Computed values

rhombohedral Ga5AlN3Sb3 (R3) | PBEsol | electronic density of states near the Fermi level (within about 0.4 eV): 0.363 states/eV per atom
hP12-tungsten diboride (P6_3/mmc) | PBEsol | electronic density of states near the Fermi level (within about 0.4 eV): 0.263 states/eV per atom
NbMo3S8 (Imm2), +0.5% biaxial strain in the (001) plane | PBE (remark: doubtful) | electronic density of states near the Fermi level (within about 0.4 eV): 0.237 states/eV per atom
Nb3WO8 (C2/m), -1.5% biaxial strain in the (001) plane | r²SCAN | electronic density of states near the Fermi level (within about 0.4 eV): 0.408 states/eV per atom | energy relative to the unstrained structure: 4.901 meV atom⁻¹ | mean biaxial stress (tension positive): -4.587 GPa
monoclinic Rh-Bi compound RhBi2 (P2_1/c), (001) in-plane biaxial strain of +3%, no out-of-plane cell relaxation | PBEsol | electronic density of states near the Fermi level (within about 0.4 eV): 0.420 states/eV per atom | energy relative to the unstrained structure: 29.54 meV atom⁻¹ | mean biaxial stress (tension positive): 6.091 GPa
Ga5AlN5Sb (Cm) | LDA (remark: doubtful) | electronic density of states near the Fermi level (within about 0.4 eV): 0.111 states/eV per atom
rhombohedral cobalt palladium silicide (CoPdSi4) (R-3m), -2% axial strain in the [0001] direction | r²SCAN (remark: doubtful: the average over energy may be far from the value at the Fermi level itself, and can even change the other way) | electronic density of states near the Fermi level (within about 0.4 eV): 0.204 states/eV per atom
monoclinic hafnium niobium vanadium oxide (HfNbV2O8) (C2/m), biaxially strained by +1.2% in the (100) plane | PBE (remark: doubtful) | electronic density of states near the Fermi level (within about 0.4 eV): 0.500 states/eV per atom | DOS spin polarization near EF: 98.71 %
Co4NiSi10 (I4/m), -2.25% biaxial strain in the (001) plane | PBE | electronic density of states near the Fermi level (within about 0.4 eV): 0.277 states/eV per atom
orthorhombic molybdenum digermanide (MoGe2) (Pnma), biaxially strained by -3% in the (001) plane | PBEsol | electronic density of states near the Fermi level (within about 0.4 eV): 0.148 states/eV per atom | energy relative to the unstrained structure: 34.73 meV atom⁻¹ | mean biaxial stress (tension positive): -12.41 GPa
orthorhombic perovskite SRO, shear strain of +4.5% between the [010] and [001] directions | PBE | electronic density of states near the Fermi level (within about 0.4 eV): 0.468 states/eV per atom | DOS spin polarization near EF: -32.53 % | maximum spin magnetic moment on a single atom: 1.363 μB; vs experimental value: unstrained SrRuO3 (Pnma): ordered moment = 1.4 μB (for Ru, neutron powder diffraction)
tetragonal manganese nickel fluoride (MnNiF4) (P4/nbm) | PBEsol (remark: doubtful) | electronic density of states near the Fermi level (within about 0.4 eV): 0.576 states/eV per atom | DOS spin polarization near EF: 100 %